{"formula": "Y2AlInO6", "sg": "Cm", "xc": "PBEsol", "G_Hill [GPa]": 74.48, "E_VRH [GPa]": 194.1, "highest Γ-point phonon frequency of the simulation cell [cm-1]": 710.9, "energy of mixing ΔE_mix (reference states: YInO3 and YAlO3, both in space group P63cm) [meV per atom]": -3.835, "Poisson's ratio νH in the Hill approximation": 0.303, "polycrystalline P-wave velocity [km s⁻¹]": 6.955}
{"formula": "ordered In0.625Al0.375Sb", "sg": "R3m", "xc": "PBEsol", "G_Hill [GPa]": 23.45, "E_VRH [GPa]": 60.19, "elastic stiffness coefficient c11 [GPa]": 81.70, "elastic stiffness coefficient c12 [GPa]": 30.64, "elastic stiffness coefficient c13 [GPa]": 26.04, "elastic stiffness coefficient c33 [GPa]": 87.96}
{"formula": "ZrAlSe", "sg": "P4/nmm", "xc": "SevenNet-0 (machine-learned potential)", "G_Hill [GPa]": 29.88, "E_VRH [GPa]": 80.13, "elastic stiffness coefficient c11 [GPa]": 123.5, "elastic stiffness coefficient c12 [GPa]": 106.6, "elastic stiffness coefficient c13 [GPa]": 52.97, "elastic stiffness coefficient c33 [GPa]": 105.6}
{"formula": "PtCoGeSi", "sg": "Pmn21", "xc": "MACE-MPA-0 (machine-learned potential)", "G_Hill [GPa]": 70.04, "E_VRH [GPa]": 183.8, "Poisson's ratio νH in the Hill approximation": 0.312, "polycrystalline P-wave velocity [km s⁻¹]": 4.991, "transverse elastic wave velocity in the polycrystal [km s⁻¹]": 2.607, "elastic Debye temperature θD [K]": 357.8}
{"formula": "Hf2ZrMoC4", "sg": "Pmmm", "xc": "PBEsol", "G_Hill [GPa]": 191.3, "E_VRH [GPa]": 464.5, "Poisson's ratio νH in the Hill approximation": 0.214, "polycrystalline P-wave velocity [km s⁻¹]": 7.082, "transverse elastic wave velocity in the polycrystal [km s⁻¹]": 4.272, "elastic Debye temperature θD [K]": 619.0}
{"formula": "Sc6Co2Ni3Pt", "sg": "I4mm", "xc": "r²SCAN", "remark": "doubtful", "G_Hill [GPa]": 58.36, "E_VRH [GPa]": 149.9, "highest Γ-point phonon frequency of the simulation cell [cm-1]": 286.0, "energy of mixing ΔE_mix (reference states: Sc3CoNi2 and Sc3CoPt2, both in space group P4/mmm) [meV per atom]": -4.964, "Poisson's ratio νH in the Hill approximation": 0.285, "polycrystalline P-wave velocity [km s⁻¹]": 5.435}
{"formula": "HfTiCN", "sg": "P2/m", "xc": "PET-OMat-S (machine-learned potential)", "G_Hill [GPa]": 171.2, "E_VRH [GPa]": 417.7, "Poisson's ratio νH in the Hill approximation": 0.220, "polycrystalline P-wave velocity [km s⁻¹]": 7.085, "transverse elastic wave velocity in the polycrystal [km s⁻¹]": 4.247, "elastic Debye temperature θD [K]": 628.3, "lab value": "HfTiCN (alloy, Fm-3m): Poisson's ratio 0.21 (sound velocity)"}
{"formula": "Ca2ZnTe2S", "sg": "Immm", "xc": "SevenNet-0 (machine-learned potential)", "G_Hill [GPa]": 20.55, "E_VRH [GPa]": 53.31, "Poisson's ratio νH in the Hill approximation": 0.297, "polycrystalline P-wave velocity [km s⁻¹]": 4.072, "transverse elastic wave velocity in the polycrystal [km s⁻¹]": 2.189, "elastic Debye temperature θD [K]": 239.8}
{"formula": "MgAgSn", "sg": "F-43m", "xc": "PET-OMat-S (machine-learned potential)", "G_Hill [GPa]": 15.70, "E_VRH [GPa]": 42.88, "elastic stiffness coefficient c11 [GPa]": 68.27, "elastic stiffness coefficient c12 [GPa]": 45.56, "elastic stiffness coefficient c44 [GPa]": 19.50, "Poisson's ratio νH in the Hill approximation": 0.365}
{"formula": "ZrHfO4", "sg": "I41/a", "xc": "r²SCAN", "G_Hill [GPa]": 68.58, "E_VRH [GPa]": 184.4, "elastic stiffness coefficient c11 [GPa]": 493.4, "elastic stiffness coefficient c12 [GPa]": 136.7, "elastic stiffness coefficient c13 [GPa]": 66.03, "elastic stiffness coefficient c33 [GPa]": 313.5}
{"formula": "Nb", "sg": "Fd-3m", "xc": "PET-OMAD-S (machine-learned potential)", "G_Hill [GPa]": 25.10, "E_VRH [GPa]": 71.55, "energy relative to the body-centred cubic (bcc) structure [meV per atom]": 191.4, "Poisson's ratio νH in the Hill approximation": 0.425, "polycrystalline P-wave velocity [km s⁻¹]": 4.770, "transverse elastic wave velocity in the polycrystal [km s⁻¹]": 1.723, "lab value": "Nb (Im-3m): Young's modulus 103 GPa (wire), Poisson's ratio 0.38, transverse speed of sound 2.1 km/s (polycrystal, 293 K); Nb (bcc, Im-3m): shear modulus 37.5 GPa (polycrystal, 298 K, commercial purity), longitudinal speed of sound 4900 m/s"}
{"formula": "ZrAuCuSn", "sg": "Pmmm", "xc": "PET-OMat-S (machine-learned potential)", "G_Hill [GPa]": 34.44, "E_VRH [GPa]": 92.84, "Poisson's ratio νH in the Hill approximation": 0.348, "polycrystalline P-wave velocity [km s⁻¹]": 3.764, "transverse elastic wave velocity in the polycrystal [km s⁻¹]": 1.818, "elastic Debye temperature θD [K]": 229.0}
{"formula": "Na2BF5", "sg": "I41/amd", "xc": "PBEsol", "G_Hill [GPa]": 15.80, "E_VRH [GPa]": 40.27, "elastic stiffness coefficient c11 [GPa]": 47.65, "elastic stiffness coefficient c12 [GPa]": 16.47, "elastic stiffness coefficient c13 [GPa]": 22.94, "elastic stiffness coefficient c33 [GPa]": 48.41}
{"formula": "LiPbSeI", "sg": "R3m", "xc": "PET-MAD-S 1.6 (machine-learned potential)", "G_Hill [GPa]": 14.26, "E_VRH [GPa]": 36.13, "elastic stiffness coefficient c11 [GPa]": 46.93, "elastic stiffness coefficient c12 [GPa]": 18.44, "elastic stiffness coefficient c13 [GPa]": 15.28, "elastic stiffness coefficient c33 [GPa]": 41.35}
{"formula": "LaMn2AlGaC", "sg": "P4mm", "xc": "HSE06", "remark": "doubtful", "G_Hill [GPa]": 67.18, "E_VRH [GPa]": 161.8, "elastic stiffness coefficient c11 [GPa]": 173.0, "elastic stiffness coefficient c12 [GPa]": 66.13, "elastic stiffness coefficient c13 [GPa]": 48.67, "elastic stiffness coefficient c33 [GPa]": 151.3}
{"formula": "Ca2BiIO6", "sg": "R3", "xc": "SevenNet-0 (machine-learned potential)", "G_Hill [GPa]": 26.89, "E_VRH [GPa]": 70.06, "elastic stiffness coefficient c11 [GPa]": 106.4, "elastic stiffness coefficient c12 [GPa]": 48.79, "elastic stiffness coefficient c13 [GPa]": 35.97, "elastic stiffness coefficient c33 [GPa]": 85.29}